- C7H6N2S8 in C2, No. 5: r2SCAN+D3(BJ) theoretical density 1.916 g/cm3, average nearest-neighbour interatomic distance 1.403 Å, lattice parameter a 19.69 Å, b-axis length 6.528 Å, lattice constant c 13.96 Å, angle between the a and c axes of the conventional cell 133.6 °
- Li3MgPd4Zn4 in Cm, No. 8: r2SCAN theoretical density 7.221 g/cm3, average nearest-neighbour interatomic distance 2.644 Å, lattice parameter a 5.673 Å, b-axis length 8.670 Å, lattice constant c 6.996 Å, angle between the a and c axes of the conventional cell 101.8 °
- gurimite (Ba3V2O8): PBEsol theoretical density 5.254 g/cm3, average nearest-neighbour interatomic distance 1.927 Å, lattice parameter a 5.748 Å, lattice constant c 21.27 Å, mean radius of the first coordination shell around the barium site 2.830 Å; vs experiment: density 5.14 g/cm³ (hexagonal, 298 K), a = 5.762, c = 21.287 Å (diffraction)
- PtNi3S6 in R32, No. 155: r2SCAN theoretical density 6.027 g/cm3, average nearest-neighbour interatomic distance 2.308 Å, lattice parameter a 5.873 Å, lattice constant c 31.19 Å
- C18H8N4Te2 in C2/m, No. 12: r2SCAN+D3(BJ) theoretical density 2.559 g/cm3, average nearest-neighbour interatomic distance 1.272 Å, lattice parameter a 10.99 Å, b-axis length 18.95 Å, lattice constant c 3.357 Å, angle between the a and c axes of the conventional cell 96.39 °
- Ni3In in Pm-3m, spins alternating (111) planes: r2SCAN (remark: doubtful: the run may have ended in a false, metastable or unconverged electronic or spin state) theoretical density 9.539 g/cm3, average nearest-neighbour interatomic distance 2.616 Å
- Cs2BaCdAs2 in C2, No. 5: HSE06 theoretical density 4.634 g/cm3, average nearest-neighbour interatomic distance 3.149 Å, lattice parameter a 15.02 Å, b-axis length 15.01 Å, lattice constant c 11.16 Å, angle between the a and c axes of the conventional cell 130.7 °
- Y3VO6 in R3, No. 146: r2SCAN theoretical density 5.202 g/cm3, average nearest-neighbour interatomic distance 2.106 Å, lattice parameter a 5.611 Å, lattice constant c 14.53 Å, average nearest-neighbor distance at the 6-coordinate V site 2.058 Å
- Ti4PbSn in P-6m2, No. 187: r2SCAN theoretical density 7.699 g/cm3, average nearest-neighbour interatomic distance 2.765 Å, lattice parameter a 4.771 Å, lattice constant c 5.660 Å, average nearest-neighbor distance at the 11-coordinate Pb site 2.961 Å
- Ba4CuAuSb2 in P4/mmm, No. 123: HSE06 theoretical density 6.201 g/cm3, average nearest-neighbour interatomic distance 3.577 Å, lattice parameter a 5.840 Å, lattice constant c 8.269 Å, average nearest-neighbor distance at the 8-coordinate Sb site 3.578 Å
- SrHfTeO6 in P312, No. 149: r2SCAN theoretical density 6.144 g/cm3, average nearest-neighbour interatomic distance 2.017 Å, lattice parameter a 5.371 Å, lattice constant c 5.298 Å
- Sr2ZnBN3 in P4/mmm, No. 123: r2SCAN theoretical density 4.405 g/cm3, average nearest-neighbour interatomic distance 1.996 Å, lattice parameter a 3.433 Å, lattice constant c 9.387 Å, average nearest-neighbor distance at the 6-coordinate Zn site 2.737 Å
- NaAlSe2 in I-42d: PBEsol theoretical density 3.340 g/cm3, average nearest-neighbour interatomic distance 2.517 Å, lattice parameter a 6.642 Å, lattice constant c 9.372 Å, average nearest-neighbor distance at the 4-coordinate Na site 2.894 Å
- Cr2NbVO8 in Pmmm, No. 47: PBEsol theoretical density 5.147 g/cm3, average nearest-neighbour interatomic distance 1.932 Å, lattice parameter a 2.946 Å, b-axis length 6.377 Å, lattice constant c 6.454 Å, average nearest-neighbor distance at the 6-coordinate Cr site 1.933 Å
- Ti3Co3IrAl in C2221: r2SCAN theoretical density 8.341 g/cm3, average nearest-neighbour interatomic distance 2.550 Å, lattice parameter a 5.997 Å, b-axis length 11.97 Å, lattice constant c 5.984 Å, average nearest-neighbor distance at the 8-coordinate Ir site 2.609 Å
- NiFe2TiO6 in R3, No. 146: PBEsol theoretical density 5.539 g/cm3, average nearest-neighbour interatomic distance 1.904 Å, lattice parameter a 4.867 Å, lattice constant c 13.77 Å, average nearest-neighbor distance at the 6-coordinate Fe site 1.965 Å
- TiNbBi in P4/nmm, No. 129: r2SCAN theoretical density 9.812 g/cm3, average nearest-neighbour interatomic distance 2.904 Å, lattice parameter a 3.614 Å, lattice constant c 9.062 Å, average nearest-neighbor distance at the 10-coordinate Bi site 2.991 Å
- YRu2Hg3 in P6/mmm, No. 191: r2SCAN theoretical density 11.96 g/cm3, average nearest-neighbour interatomic distance 2.869 Å, lattice parameter a 5.592 Å, lattice constant c 4.575 Å, average nearest-neighbor distance at the 8-coordinate Hg site 2.798 Å
- SrLaAgS2Se in Cmcm, No. 63: HSE06 theoretical density 4.994 g/cm3, average nearest-neighbour interatomic distance 2.697 Å, lattice parameter a 4.171 Å, b-axis length 13.68 Å, lattice constant c 11.13 Å, average nearest-neighbor distance at the 8-coordinate Sr site 3.254 Å
- VSn2SSe5 in P3m1, No. 156: rev-vdW-DF2 theoretical density 5.588 g/cm3, average nearest-neighbour interatomic distance 2.636 Å, lattice parameter a 3.717 Å, lattice constant c 17.77 Å, average nearest-neighbor distance at the 6-coordinate V site 2.562 Å
- RbKNaAgF6 in F-43m, No. 216: r2SCAN theoretical density 3.935 g/cm3, average nearest-neighbour interatomic distance 2.276 Å, lattice parameter a 8.543 Å, average nearest-neighbor distance at the 6-coordinate Ag site 2.075 Å
- Ti2Fe2Rh2AlGa in P-4m2, No. 115: r2SCAN theoretical density 8.127 g/cm3, average nearest-neighbour interatomic distance 2.563 Å, lattice parameter a 4.192 Å, lattice constant c 5.930 Å, average nearest-neighbor distance at the 8-coordinate Rh site 2.567 Å
- RbInHf2O6 in P4/mmm: PBEsol theoretical density 7.312 g/cm3, average nearest-neighbour interatomic distance 2.148 Å, lattice parameter a 6.060 Å, lattice constant c 4.040 Å, average nearest-neighbor distance at the 4-coordinate In site 2.082 Å
- Sc2TiN3 in P-3m1: r2SCAN theoretical density 4.648 g/cm3, average nearest-neighbour interatomic distance 2.186 Å, lattice parameter a 3.111 Å, lattice constant c 7.667 Å, average nearest-neighbor distance at the 6-coordinate Ti site 2.153 Å
- LaPdAl5 in P4/mmm, No. 123: PBEsol theoretical density 4.689 g/cm3, average nearest-neighbour interatomic distance 2.719 Å, lattice parameter a 4.371 Å, lattice constant c 7.049 Å, average nearest-neighbor distance at the 12-coordinate La site 3.076 Å
- CaGaSbS in R3m: HSE06 theoretical density 3.564 g/cm3, average nearest-neighbour interatomic distance 2.539 Å, lattice parameter a 4.403 Å, lattice constant c 21.95 Å, average nearest-neighbor distance at the 4-coordinate Ca site 2.811 Å
- K2VBr6 in Fm-3m, No. 225, AFM, alternating (111) planes: PBEsol theoretical density 3.852 g/cm3, average nearest-neighbour interatomic distance 2.714 Å
- Ba3N2 in P-3m1, No. 164: r2SCAN theoretical density 4.772 g/cm3, average nearest-neighbour interatomic distance 2.681 Å, lattice parameter a 3.989 Å, lattice constant c 11.11 Å, mean radius of the first coordination shell around the barium site 2.785 Å; vs experiment: Ba3N2 (phase not stated): density 4.783 g/cm³ (298 K)
- CdHgZn2S4 in Ama2, No. 40: HSE06 theoretical density 5.229 g/cm3, average nearest-neighbour interatomic distance 2.396 Å, lattice parameter a 8.017 Å, b-axis length 8.043 Å, lattice constant c 11.27 Å
- C3H5P3O8 in Cmc2_1, No. 36: rVV10 theoretical density 2.244 g/cm3, average nearest-neighbour interatomic distance 1.330 Å, lattice parameter a 16.63 Å, b-axis length 9.040 Å, lattice constant c 5.157 Å, average nearest-neighbor distance at the 2-coordinate P site 1.511 Å
- HfWS4 in C2/m, No. 12: r2SCAN+D3(BJ) theoretical density 6.880 g/cm3, average nearest-neighbour interatomic distance 2.448 Å, lattice parameter a 13.13 Å, b-axis length 3.398 Å, lattice constant c 5.917 Å, angle between the a and c axes of the conventional cell 116.2 °
- CaMo2O5 in Pmmn, No. 59: r2SCAN theoretical density 4.972 g/cm3, average nearest-neighbour interatomic distance 1.945 Å, lattice parameter a 3.348 Å, b-axis length 11.84 Å, lattice constant c 5.255 Å, mean radius of the first coordination shell around the molybdenum site 1.774 Å